Simulation summary

cubic Laves phase LaPt2 by r2SCAN+rVV10, corrected for spin-orbit coupling → ΔHf -1.1 eV/atom
hexagonal InGaO3 [P63/mmc] by B3LYP → theoretical minimum direct band gap 3.58 eV; vs experiment: InGaO3 (β-Ga2O3 type, C2/m): band gap 3.3 eV (approximate)
LBO (LiB3O5), structure relaxed at the r²SCAN level by PBE0 → theoretical minimum direct band gap 9.11 eV; vs experiment: optical gap 8.0 eV (single crystal, absorption edge at 155 nm)
Mg7Si4O14(OH)2 [C2] by MS2 → bulk elastic modulus 147 GPa; vs experiment: Mg1.75SiH0.5O4 (alloy, wadsleyite, Imma): bulk modulus 153 GPa (single crystal, hydrous; K0' fixed at 4, single-crystal X-ray diffraction)
CdP4 [P21/c] by HSE06 hybrid DFT → theoretical bandgap energy 1.0 eV; vs experiment: band gap 1.15 eV (monoclinic, polycrystal, thermal gap from electrical measurements, resistivity and Hall constant)
CdI2-type FeI2 by PBE+D3 (remark: D3 may have made this false) → ΔHf -0.1 eV/atom; vs experiment: formation enthalpy -118.7 kJ/mol (298.15 K, critical evaluation of calorimetric measurements)
ReO3-type ScF3 by HSE06+D3 → cell length a 4.018 Å; vs experiment: a = 4.01 Å (cubic, A-site-vacant perovskite)
filled skutterudite LaFe4Sb12 by BEEF-vdW → longitudinal acoustic velocity (vL) 4.45 km s⁻¹, transverse sound velocity vt 2.68 km s⁻¹, Debye temperature 307 K; vs experiment: longitudinal speed of sound 4.6 km/s (skutterudite, 298 K, 99% dense), transverse speed of sound 2.71 km/s (skutterudite, 298 K, 99% dense), Debye temperature 315 K (skutterudite, 298 K, from elastic constants, 99% dense)
ω-WB2 by DFT (PBEsol) → C33 719 GPa, C44 241 GPa, C66 230 GPa
Al4 Ca1 O7 [C2/c] by r2SCAN meta-GGA → ΔHf -3.3 eV/atom; vs experiment: formation enthalpy -4025.8 kJ/mol (298 K)
chalcopyrite ZnGeP2 [I-42d] by r2SCAN meta-GGA → volume 20 Å^3/atom; vs experiment: volume 20.05 Å³/atom (diffraction)
orthorhombic bixbyite Mn2O3 by BLYP → ΔHf -1.8 eV/atom; vs experiment: formation enthalpy -958 kJ/mol (orthorhombic)